First-principles data

PBEsol predicts that intermetallic LaCoNi [No. 74] has a lattice parameter a of 3.934 Å, a unit cell dimension b of 8.115 Å, a length of lattice vector c of 6.824 Å, a calculated density of 7.821 g/cc, an average nearest-neighbor distance of 2.506 Å and a mean bond length at the Ni site for 3-fold coordination of 2.305 Å. r2SCAN predicts that intermetallic MoPtPd [No. 44] has a lattice parameter a of 2.757 Å, a unit cell dimension b of 3.950 Å, a length of lattice vector c of 8.262 Å, a calculated density of 14.67 g/cc, an average nearest-neighbor distance of 2.728 Å and a mean bond length at the Mo site for 12-fold coordination of 2.765 Å. As measured, MgY (Pm-3m) has a = 3.796 Å (experiment quoted from Pearson's Handbook). r2SCAN gives B2 MgY a lattice parameter a of 3.815 Å, a calculated density of 3.386 g/cc, an average nearest-neighbor distance of 3.304 Å and a mean bond length at the Y site for 8-fold coordination of 3.304 Å. PBEsol predicts that CCrMoN [No. 164] has a lattice parameter a of 2.762 Å, a length of lattice vector c of 10.87 Å, a calculated density of 8.043 g/cc, an average nearest-neighbor distance of 2.060 Å and a mean bond length at the Cr site for 6-fold coordination of 2.025 Å. In the lab, GeMo3 (Pm-3n) shows a = 4.93 Å (cubic) and a density of 9.7 g/cm³ (cubic). r2SCAN gives A15 GeMo3 a lattice parameter a of 4.941 Å, a calculated density of 9.928 g/cc, an average nearest-neighbor distance of 2.543 Å and a mean bond length at the Mo site for 14-fold coordination of 2.871 Å. r2SCAN+rVV10 gives a two-dimensional crystal of iron chloride (FeCl2) (bilayer, parallel stacking, Cl over Fe) a lattice parameter a of 3.496 Å, an average nearest-neighbor distance of 2.451 Å, a thickness t measured between outermost atomic centres of 8.650 Å and a spacing d between monolayer centers in the bilayer of 5.868 Å. r2SCAN predicts that MgPtGa [P63/mmc] has a lattice parameter a of 4.369 Å, a length of lattice vector c of 5.865 Å, a calculated density of 9.905 g/cc, an average nearest-neighbor distance of 2.654 Å and a mean bond length at the Ga site for 3-fold coordination of 2.522 Å. r2SCAN+rVV10 predicts that a two-dimensional crystal of At2Pb has a lattice parameter a of 4.608 Å, an average nearest-neighbor distance of 3.313 Å and a thickness t measured between outermost atomic centres of 3.949 Å. PBEsol gives NNb2P [No. 194] a lattice parameter a of 3.237 Å, a length of lattice vector c of 11.52 Å, a calculated density of 7.329 g/cc, an average nearest-neighbor distance of 2.278 Å and a mean bond length at the N site for 6-fold coordination of 2.182 Å. r2SCAN+D3(BJ) gives Zr4TeSSe6 [Pm] a lattice parameter a of 6.573 Å, a unit cell dimension b of 3.798 Å, a length of lattice vector c of 12.67 Å, a calculated density of 5.242 g/cc, an average nearest-neighbor distance of 2.669 Å and a conventional unit cell angle β of 90.05 °. PBEsol predicts that MgIrZn [Amm2] has a lattice parameter a of 4.280 Å, a unit cell dimension b of 3.033 Å, a length of lattice vector c of 13.41 Å, a calculated density of 10.76 g/cc, an average nearest-neighbor distance of 2.656 Å and a mean bond length at the Ir site for 12-fold coordination of 2.750 Å. r2SCAN gives CHf2Se [No. 160] a lattice parameter a of 3.415 Å, a length of lattice vector c of 18.80 Å, a calculated density of 11.76 g/cc, an average nearest-neighbor distance of 2.409 Å and a mean bond length at the Se site for 6-fold coordination of 2.762 Å. HSE06+D3 gives a sheet of LuOBr (two layers, parallel, Br over Br) a lattice parameter a of 3.749 Å, an average nearest-neighbor distance of 2.450 Å, a thickness t measured between outermost atomic centres of 17.01 Å and a spacing d between monolayer centers in the bilayer of 10.41 Å. r2SCAN gives Ba2Zn [I4/mmm] a lattice parameter a of 4.150 Å, a length of lattice vector c of 15.21 Å, a calculated density of 4.312 g/cc, an average nearest-neighbor distance of 3.500 Å and a mean bond length at the Zn site for 8-fold coordination of 3.500 Å. In the lab, CTa (Fm-3m) shows a = 4.445 Å (rock salt) and a density of 14.5 g/cm³ (NaCl type, X-ray density). r2SCAN predicts that rock-salt CTa [No. 225] has a lattice parameter a of 4.462 Å, a calculated density of 14.43 g/cc, an average nearest-neighbor distance of 2.231 Å and a mean bond length at the Ta site for 6-fold coordination of 2.231 Å. r2SCAN predicts that intermetallic Sc2Ru3Co [No. 166] has a lattice parameter a of 5.128 Å, a length of lattice vector c of 12.28 Å, a calculated density of 8.050 g/cc, an average nearest-neighbor distance of 2.671 Å and a mean bond length at the Ru site for 6-fold coordination of 2.552 Å.